Computed values

Task: estimate the r2SCAN+rVV10 result for beta-divanadium pentoxide (P21/m).
Answer: volume 11.1 Å^3/atom
As measured, V2O5 (Pmmn) has a volume of 12.65 Å³/atom (diffraction).